First-principles data

With AM05, we obtain for CoPt4Zn (space group P4/mmm) a mean density of states in a window of roughly ±0.4 eV centred on E_F of 0.824 states/eV per atom, a spin polarisation of the electronic states near the Fermi level of -30.74 % and a largest atomic spin magnetic moment of 1.997 μB.
Calculations on tetragonal Cd3Se4Sn (space group No. 121) with DFT-HSE06 yield a calculated min. direct gap of 2.145 eV.
Calculations on ZrCoAs (space group F-43m) with DFT-HSE06 yield a calculated bandgap energy of 1.88 eV.
With MN12-SX, we obtain for monoclinic Ga2S3 (space group Cc) (at 2 GPa) a calculated min. direct gap of 3.139 eV. When Ga2S3 (monoclinic, Cc) at ambient pressure is measured, the band gap is 3.05 eV (single crystal, 300 K, thermoreflectance).
With DFT-HSE06, we obtain for hexagonal B2BaCu3 (space group No. 191) a mean density of states in a window of roughly ±0.2 eV centred on E_F of 0.274 states/eV per atom.
With SevenNet-l3i5 (machine-learned potential), we obtain for AuAlSe2 (space group I-42d) a ΔH_f of -0.44 eV per atom.
Calculations on trigonal ordered MnHgSe0.5Te1.5 (space group No. 156) with DFT-PBEsol (remark: not the ground state) yield a ΔH_f of -0.01 eV per atom.
Calculations on tetragonal O4ScSr2 (space group No. 139) with SevenNet-0 (machine-learned potential) yield an average volume per atom of 15.5 A^3/atom.
Calculations on cubic Ba2FeHfO6 (space group No. 225) with DFT-PBEsol (remark: doubtful) yield a ΔH_f of -2.70 eV per atom.
With PET-OMAD-S (machine-learned potential), we obtain for β-Ga2O3 (space group C2/m) (-1.5% biaxial strain in the (001) plane) a lattice thermal conductivity at 300 K, averaged over x, y and z of 17.46 W m-1 K-1 and an isotopically pure lattice thermal conductivity κ_pure at 300 K, averaged over x, y and z of 17.66 W m-1 K-1. Experiment gives unstrained Ga2O3 (β, C2/m) a thermal conductivity of 0.2 W/(cm K).
With PBEsol+DMFT, we obtain for cubic CoCs2H6K (space group No. 225) a max. long-lived d moment (PM state) of 0.000 μB and a largest instantaneous d-electron local moment of 1.188 μB.
Calculations on orthorhombic AlAuLa (space group No. 44) with DFT-PBEsol yield an average volume per atom of 22.7 A^3/atom.
Calculations on HgTe (space group F-43m) (-2.4% biaxial strain in the (001) plane) with DFT-PBEsol yield a min. optical phonon freq. at Γ (imag. as negative) of 111.2 1/cm, a lattice thermal conductivity at 300 K, averaged over x, y and z of 1.871 W m-1 K-1, a κ_L (⊥ c, 300 K) of 1.818 W m-1 K-1, a c-axis κ_lat at 300 K of 1.976 W m-1 K-1 and an isotopically pure lattice thermal conductivity κ_pure at 300 K, averaged over x, y and z of 1.880 W m-1 K-1. When HgTe (F-43m) is measured, the thermal conductivity is 2 W/(m K) (298 K, undoped). When unstrained HgTe (F-43m) is measured, the thermal conductivity is 2.1 W/(m K) (293 K).
With DFT-r2SCAN, we obtain for trigonal Ge6PbSi (space group No. 156) a mean density of states in a window of roughly ±0.2 eV centred on E_F of 0.113 states/eV per atom.
With r2SCAN+rVV10, we obtain for monoclinic PbSeSnTe3Zn2 (space group No. 6) a hole effective mass (harmonic mean over directions) of 0.304 m0.
With r2SCAN+D3(BJ), we obtain for orthorhombic InS3Y (space group No. 36) (cell parameters taken from ScInS3) (remark: without LO-TO splitting) a highest-frequency Γ mode without LO–TO splitting of 398 1/cm.
With DFT-r2SCAN, we obtain for rhombohedral CGe4Si5 (space group No. 160) (uniaxial strain ε = -3% along [0001]) (remark: without LO-TO splitting) a highest-frequency Γ mode without LO–TO splitting of 774 1/cm.
Calculations on cubic CHf3Si (space group No. 221) with DFT (LDA) yield a mean density of states in a window of roughly ±0.2 eV centred on E_F of 0.671 states/eV per atom.
With rVV10, we obtain for tetragonal CaNb2Pt2 (space group No. 139) a mean density of states in a window of roughly ±0.2 eV centred on E_F of 1.140 states/eV per atom.
Calculations on monoclinic KNa2Sc3Se6 (space group No. 8) with DFT (LDA) yield a calculated bandgap energy of 1.25 eV.
Calculations on tetragonal Al6As5Sb (space group No. 115) (3 GPa) with DFT-r2SCAN (remark: without LO-TO splitting) yield a highest-frequency Γ mode without LO–TO splitting of 401 1/cm.
Calculations on monoclinic Br2Cl4Cs2Sn (space group No. 12) with DFT-PBEsol (remark: without LO-TO splitting) yield a highest-frequency Γ mode without LO–TO splitting of 281 1/cm.
With DFT-HSE06, we obtain for Mg2EuAs2 (space group P-3m1) (-1.5% biaxial strain in the (0001) plane, other dimensions held) a magnetization M of 1.40 μB per atom.
Calculations on orthorhombic HgPb3S2Se2 (space group No. 25) with SCAN (remark: doubtful: it includes the strain energy of another functional's geometry) yield a ΔH_f of -0.44 eV per atom.